DFT results

Within DFT-PBEsol, CdZn2Se3 in I-4m2 (on the lattice of MgZn2Se3) is found to have a calculated band gap of 0.95 eV.
lonsdaleite (C) in P6_3/mmc was studied in revTPSS, where its calculated band gap equals 3.09 eV. In the lab, C (phase not stated) shows a band gap of 5.2 eV.
Within optB88-vdW, Ru2ScZr in P4/mmm is found to have a calculated band gap of 0.00 eV.
InAg2Au in P-3m1 was studied in LAK, where its calculated band gap equals 0.00 eV.
HfSiC2 in R3m (-1% uniaxial deformation along [0001]) was studied in DFT-r2SCAN, where its calculated band gap equals 1.61 eV.
NaPCO in R3m was studied in PBE0, where its calculated band gap equals 4.17 eV.
InCdMg6 in P-6m2 was studied in DFT (LDA), where its calculated band gap equals 0.00 eV.
ordered AlP0.75As0.25 in P-4m2 (at the lattice parameters of Ga4P3As) was studied in DFT-r2SCAN, where its calculated band gap equals 1.69 eV.
Within DFT-PBEsol, TaSiGe2 in R-3m is found to have a calculated band gap of 0.00 eV.
Within GW (G₀W₀@PBE), wurtzite ZnS in P63mc is found to have a calculated band gap of 3.45 eV. As measured, it has a band gap of 3.91 eV (2H, 2 K, gap at Gamma).
rock-salt CaS in Fm-3m (-0.75% biaxial strain in the (001) plane) was studied in GW (G₀W₀@PBE), where its calculated band gap equals 3.99 eV. In the lab, unstrained CaS (NaCl type, Fm-3m) shows a band gap of 4.43 eV (single crystal, 2 K, indirect, X conduction band to Gamma valence band).
Ga2Y in P6/mmm (biaxial ε∥ = +1.2%, (0001) plane) was studied in DFT-PBEsol, where its calculated band gap equals 0.00 eV. Measurements on unstrained Ga2Y (C32, P6/mmm) find a band gap of 0 eV (a metal, no gap).
Within DFT-PBE, AlGaInP3 in P3m1 (+2.4% uniaxial deformation along [0001]) is found to have a calculated band gap of 1.08 eV.
RbO3Br in R3m was studied in HSE06@PBE, where its calculated band gap equals 5.26 eV.
PtCu in P4/mmm was studied in rSCAN, where its calculated band gap equals 0.00 eV.
rock salt CsBr in Fm-3m was studied in GW (G₀W₀@PBEsol), where its calculated band gap equals 6.84 eV. As measured, CsBr (Pm-3m) has a band gap of 7.3 eV.
Al2BN3 in I-4m2 was studied in DFT-r2SCAN, where its calculated band gap equals 3.60 eV.
Within LAK, GaSbBP3 in P3m1 (at the lattice parameters of GaAlBP3) is found to have a calculated band gap of 0.00 eV.
Within DFT-r2SCAN, ReW3 in P4_2/mmc is found to have a calculated band gap of 0.00 eV. Experimentally, ReW3 (A15, Pm-3n) has a band gap of 0 eV (a metal, no gap).
Within DFT (LDA), AlNb2C MAX phase (at the lattice parameters of Nb2GaC) is found to have a calculated band gap of 0.00 eV. As measured, unstrained AlNb2C (P63/mmc) has a band gap of 0 eV (a metal, no gap).
Within DFT-PBEsol, LaSi2Ge2 in P-3m1 is found to have a calculated band gap of 0.00 eV.
Within GW (G₀W₀@PBEsol), Li2CN2 in I4/mmm (+1% uniaxial deformation along [001]) is found to have a calculated band gap of 5.95 eV.
PbFCl-type LaSF (biaxial ε∥ = +1.5%, (001) plane) was studied in PBE0@PBE, where its calculated band gap equals 3.30 eV. Measurements on unstrained LaSF (P4/nmm) find a band gap of 2.71 eV (powder, diffuse reflectance).
Within DFT-PBE, HfScN2 in P4/nmm (2 + 2 superlattice) is found to have a calculated band gap of 0.00 eV.